In experiments on PbFI (P4/nmm), a = 4.237, c = 8.8 Å (293 K, diffraction). PBEsol predicts that matlockite-type PbFI has a density of 7.415 g/cm³, a mean distance to the nearest neighbour of 2.805 Å, a lattice constant a of 4.159 Å, a lattice constant c of 9.142 Å and a mean distance from the I site to its 13 nearest neighbours of 3.765 Å.